Calculated properties

## NaCrO2 in I-4, start: HSE06
DFT (HSE06) results
HSE06 starting-point band gap for G0W0: 2.29 eV

## CsFe2F7 in Cmmm
r2SCAN+U results
crystallographic density Dx: 4.04 g/cm3
energy relative to the most stable decomposition products: 1 meV per atom

## Ga4B9N9S4 in R-3m
HSE06 results
computed electronic band gap: 2.41 eV

## mercuric telluride in Pnma
r2SCAN+D4 results
O2 mass uptake (step 1): 9.7 %

## Ga7Te8I5 in Pm
HSE06 results
computed electronic band gap: 0.97 eV

## Mn4FeRu in Cmmm
r2SCAN results
remark: the magnetic order is undecided
net magnetic moment μ: 0.00 μB/atom

## indium trichloride in R-3c, without spin polarization
r2SCAN results
crystallographic density Dx: 3.71 g/cm3
cohesive energy of the solid: 2.90 eV/atom
lab value: InCl3 (C2/m): density 3.46 g/cm³ (298 K), cohesive energy 2.92 eV per atom (heats of formation)

## Na3Co5F16 in P-1
r2SCAN+U results
crystallographic density Dx: 3.78 g/cm3

## BaCuScTe3 in Cmcm
r2SCAN results
crystallographic density Dx: 5.88 g/cm3
energy relative to the most stable decomposition products: -26 meV per atom
cohesive energy of the solid: 4.16 eV/atom

## TlPdSb2O8 in P-1
r2SCAN results
crystallographic density Dx: 7.71 g/cm3
cohesive energy of the solid: 3.98 eV/atom

## BiMnS2Cl in Pnma
r2SCAN results
mean atomic volume: 22.6 Å³ per atom
lab value: volume 22.68 Å³/atom (diffraction)

## AgCuIBr in R3m
r2SCAN+rVV10 results
crystallographic density Dx: 6.15 g/cm3
energy relative to the most stable decomposition products: 28 meV per atom
cohesive energy of the solid: 2.85 eV/atom

## defect chalcopyrite magnesium gallium selenide
HSEsol results
computed smallest direct gap: 2.92 eV
crystallographic density Dx: 4.58 g/cm3
energy relative to the most stable decomposition products: -10 meV per atom
lab value: band gap 2.96 eV (defect chalcopyrite-like, tetragonal, powder, 300 K, UV-Vis-NIR diffuse reflectance)

## FeCoB in Ima2
r2SCAN results
mean atomic volume: 8.8 Å³ per atom

## Ca2AlOsO6 in P21/c
r2SCAN results
net magnetic moment μ: 0.00 μB/atom

## ZnW3N5 in Cm
r2SCAN results
computed electronic band gap: 0.00 eV

## Ba2Ca5Ir3N8 in P4mm
r2SCAN results
crystallographic density Dx: 6.07 g/cm3
cohesive energy of the solid: 4.77 eV/atom
D(EF): 0.43 per eV per atom

## T′-phase lanthanum copper oxide
HSE06 results
largest local moment: 0.65 μ_B
magnetization: 0.00 T
lab value: La2CuO4 (Cmce): ordered moment 0.6 μB (for Cu, neutron diffraction)

## LiFe(SeO3)2 in I-42d
r2SCAN+U results
formation energy: -1.39 eV/atom

## La3Y4Th4 in I4/mmm
r2SCAN results
crystallographic density Dx: 7.59 g/cm3
energy relative to the most stable decomposition products: 42 meV per atom
cohesive energy of the solid: 4.69 eV/atom
D(EF): 1.47 per eV per atom

## antiperovskite Gd3AlC
r2SCAN results
mean atomic volume: 24.2 Å³ per atom

## SrCu2ZnO4 in I4mm
HSE06 results
net magnetic moment μ: 0.00 μB/atom

## CoFe3O6 in Cm
r2SCAN results
largest local moment: 3.70 μ_B
magnetization: 0.11 T
lowest energy among non-FM spin configurations, referenced to FM: -398 meV per magnetic atom

## Cs3CoFe3O8 in P1
r2SCAN+U results
largest local moment: 3.65 μ_B
magnetization: 0.00 T
lowest energy among non-FM spin configurations, referenced to FM: -478 meV per magnetic atom

## UPtAs in P63/mmc
r2SCAN results
formation energy: -1.00 eV/atom

## CuFe4VO8 in C2/m
r2SCAN+U results
mean atomic volume: 10.6 Å³ per atom

## LaNiZn2 in Cmcm
PBE results
formation energy: -0.41 eV/atom

## Na5VO4(SO4) in P21
r2SCAN results
computed electronic band gap: 4.61 eV

## K4(CO3)(O2) in P-1
r2SCAN results
formation energy: -1.58 eV/atom

## AuCdSn in P-3m1
r2SCAN results
formation energy: -0.12 eV/atom

## Tl2CdHfSe4 in I-42m
PBEsol results
formation energy: -0.70 eV/atom

## Gd2UO5 in R-3m
r2SCAN results
crystallographic density Dx: 9.38 g/cm3
energy relative to the most stable decomposition products: 37 meV per atom
cohesive energy of the solid: 7.13 eV/atom